{"formula": "Lu3AsSe3", "sg": "R3m", "xc": "PET-OMat-S (machine-learned potential)", "C44 [GPa]": 27.25, "polycrystalline Poisson's ratio ν (Hill average)": 0.275, "isotropic aggregate V_P [km s⁻¹]": 3.226, "shear sound speed (polycrystalline) [km s⁻¹]": 1.798, "Debye temperature from elastic constants [K]": 206.4}
{"formula": "Al4TeSe2S", "sg": "R3m", "xc": "PET-MAD-S 1.6+D3(BJ) (machine-learned potential)", "C44 [GPa]": 8.48, "polycrystalline Poisson's ratio ν (Hill average)": 0.245}
{"formula": "B2 AuZn", "sg": "Pm-3m", "xc": "PBEsol", "C44 [GPa]": 59.20, "polycrystalline Poisson's ratio ν (Hill average)": 0.423, "observed": "C44 = 54.52 GPa (single crystal, ultrasonic pulse echo)"}
{"formula": "CaZrCo10", "sg": "P6/mmm", "xc": "PET-OMat-S (machine-learned potential)", "C44 [GPa]": 49.81, "polycrystalline Poisson's ratio ν (Hill average)": 0.390, "isotropic aggregate V_P [km s⁻¹]": 4.911, "shear sound speed (polycrystalline) [km s⁻¹]": 2.083, "Debye temperature from elastic constants [K]": 295.3}
{"formula": "Mg2HfSnO6", "sg": "R3", "xc": "SevenNet-0 (machine-learned potential)", "C44 [GPa]": 82.77, "polycrystalline Poisson's ratio ν (Hill average)": 0.283, "isotropic aggregate V_P [km s⁻¹]": 6.446, "shear sound speed (polycrystalline) [km s⁻¹]": 3.544, "Debye temperature from elastic constants [K]": 519.0}
{"formula": "Mo", "sg": "Im-3m", "xc": "PW91", "C44 [GPa]": 95.79, "polycrystalline Poisson's ratio ν (Hill average)": 0.309, "isotropic aggregate V_P [km s⁻¹]": 6.399, "shear sound speed (polycrystalline) [km s⁻¹]": 3.366, "Debye temperature from elastic constants [K]": 446.1, "observed": "C44 = 109.2 GPa (bcc, 298 K), Poisson's ratio = 0.3, longitudinal speed of sound = 6.47 km/s (bcc, polycrystal), transverse speed of sound = 3.4 km/s (293 K), Debye temperature = 460 K (bcc)"}
{"formula": "Hg7S6Se", "sg": "R3m", "xc": "SevenNet-l3i5 (machine-learned potential)", "C44 [GPa]": 11.62, "polycrystalline Poisson's ratio ν (Hill average)": 0.373, "isotropic aggregate V_P [km s⁻¹]": 3.024, "shear sound speed (polycrystalline) [km s⁻¹]": 1.361, "Debye temperature from elastic constants [K]": 151.2}
{"formula": "Ni5Li4Ga", "sg": "P4/m", "xc": "PET-OMat-S (machine-learned potential)", "C44 [GPa]": 70.76}
{"formula": "ScPS4", "sg": "I-4", "xc": "r2SCAN", "remark": "doubtful: it relaxed to a cell whose proportions differ from the given one's by over 8%", "C44 [GPa]": 10.32}
{"formula": "Fe3Pb2", "sg": "R-3m", "xc": "EAM (force field)", "C44 [GPa]": 23.73, "polycrystalline Poisson's ratio ν (Hill average)": 0.353, "isotropic aggregate V_P [km s⁻¹]": 3.379, "shear sound speed (polycrystalline) [km s⁻¹]": 1.609, "Debye temperature from elastic constants [K]": 203.5}
{"formula": "PbSrGe2O6", "sg": "P4/mmm", "xc": "PBE", "C44 [GPa]": 134.6}
{"formula": "trigonal LiNbO3", "xc": "PBEsol", "C44 [GPa]": 60.93, "polycrystalline Poisson's ratio ν (Hill average)": 0.258, "isotropic aggregate V_P [km s⁻¹]": 6.622, "shear sound speed (polycrystalline) [km s⁻¹]": 3.780, "Debye temperature from elastic constants [K]": 571.1, "observed": "C44 = 60.1 GPa (trigonal, single crystal, 293 K, ultrasonic), Poisson's ratio = 0.25, longitudinal speed of sound = 7.4 km/s, transverse speed of sound = 3.57 km/s, Debye temperature = 571 K (from elastic constants, niobium-rich crystal)"}
{"formula": "Al3PAsSb", "sg": "P3m1", "xc": "PET-OMAD-S+D3(BJ) (machine-learned potential)", "C44 [GPa]": 29.48}
{"formula": "NaBiTe2", "sg": "P3m1", "xc": "PET-OMat-S (machine-learned potential)", "C44 [GPa]": 6.23, "polycrystalline Poisson's ratio ν (Hill average)": 0.395}
{"formula": "Ac3Si", "sg": "P6_3/mmc", "xc": "PET-OMat-S (machine-learned potential)", "C44 [GPa]": 20.20, "polycrystalline Poisson's ratio ν (Hill average)": 0.409}
{"formula": "Mg4S2TeSe", "sg": "P-4m2", "xc": "PET-OMat-S (machine-learned potential)", "C44 [GPa]": 20.03}